| Crystal | Symmetry | Case | Functional | Remark | Result | lab value |
|---|---|---|---|---|---|---|
| W2Mo2Te5SSe2 | Cm | - | SCAN | doubtful: it includes the strain energy of another functional's geometry | formation energy per atom -0.32 eV/atom | - |
| HfRu2N3 | P-3m1 | - | PET-MAD-S 1.6 (machine-learned potential) | - | bulk modulus 287 GPa | - |
| BaSnZr2O6 | I-42m | - | PBEsol | - | formation energy per atom -2.90 eV/atom | - |
| Mg4ZnO5 | I4/m | - | PBE | - | bulk modulus 155 GPa | - |
| MgZnCu | Imma | under uniaxial strain of +3.6% in the [100] direction, other dimensions fixed | LDA | - | average DOS within approximately ±0.2 eV of the Fermi level 0.242 states/eV per atom | - |
| Cu2ScGaO4 | Imm2 | - | SevenNet-0 (machine-learned potential) | - | bulk modulus 137 GPa | - |
| CaTiAsBr | Pmm2 | - | revPBE | - | net spin moment 0.48 μB per atom | - |
| MnSbS3 | R-3 | ε_biax = -2.4% in the (0001) plane | r2SCAN+rVV10 | - | maximum spin magnetic moment on a single atom 2.902 μ_B | - |
| LaScO3 | R-3c | - | r²SCAN | - | V/N 13.4 Å3/atom | LaScO3 (Pnma): volume 13.31 Å³/atom (diffraction) |
| RbLaBi | I4/mmm | - | MACE-MPA-0 (machine-learned potential) | - | formation energy per atom -0.56 eV/atom | - |
| spinel HgCr2S4 | - | -3% axial strain in the [001] direction | PBE | - | average DOS within approximately ±0.4 eV of the Fermi level 0.072 states/eV per atom; spin polarization ratio near the Fermi energy 36.62 %; maximum spin magnetic moment on a single atom 2.865 μ_B | unstrained HgCr2S4 (Fd-3m): ordered moment 2.71 μB (for Cr, 4.2 K) |
| MnPtTe2 | Pmma | -1% axial strain in the [100] direction | PBEsol | - | V/N 20.5 Å3/atom | - |
| ordered TiS1.5Se0.5 | P3m1 | ε_biax = +1.5% in the (0001) plane | rev-vdW-DF2 | - | ΔE vs. the undeformed cell 3.512 meV/atom; mean biaxial stress (tension positive) 2.127 GPa | - |
| MnCoPt3Ni3 | P-4m2 | ε_biax = -1.5% in the (001) plane | WC | - | net spin moment 0.02 μB per atom | - |
| W2CoNi | Pmmm | ε_biax = +2.25% in the (001) plane, all other strains zero | PBE | - | average DOS within approximately ±0.2 eV of the Fermi level 0.781 states/eV per atom; average band velocity magnitude at E_F 3.548 10⁵ m/s; ΔE vs. the undeformed cell 24.95 meV/atom; mean biaxial stress (tension positive) 12.93 GPa | - |
| zincblende CdS | - | ε_biax = +1.5% in the (110) plane | GW (G0W0@PBE) | - | computed E_gap 1.80 eV | unstrained CdS (zincblende, F-43m): band gap 2.4 eV (300 K, direct) |
| rocksalt ZnO | - | ε_biax = -1.6% in the (001) plane | PBEsol | - | V/N 9.6 Å3/atom | unstrained ZnO (P63mc): volume 11.90 Å³/atom (293 K, diffraction) |
| BaSnS3 | P63/mmc | - | MACE-MPA-0 (machine-learned potential) | without LO-TO splitting | highest optical phonon frequency at Γ 321 cm^-1 | - |
| CsTlCl2 | P-3m1 | - | PET-MAD-S 1.6 (machine-learned potential) | without LO-TO splitting | highest optical phonon frequency at Γ 148 cm^-1 | - |
| Nb4VC2N3 | Cm | ε_biax = -3% in the (001) plane | PBE | - | average DOS within approximately ±0.2 eV of the Fermi level 0.456 states/eV per atom | - |
| CsLiTa2O6 | Fm-3m | at 2.5 gigapascals | SevenNet-0+D3(BJ) (machine-learned potential) | - | V/N 13.0 Å3/atom | - |
| Mo3CrS4Se4 | P3m1 | -0.8% axial strain in the [11-20] direction | GFN1-xTB (tight binding) | doubtful: it relaxed to a cell whose proportions differ from the given one's by over 8% | V/N 17.9 Å3/atom | - |
| NbSi2 | I4/mmm | at the lattice parameters of MoSi2 | PET-MAD-S 1.6 (machine-learned potential) | without LO-TO splitting | highest optical phonon frequency at Γ 419 cm^-1 | - |
| NiFe | P-6m2 | - | r²SCAN | - | formation energy per atom 0.02 eV/atom | - |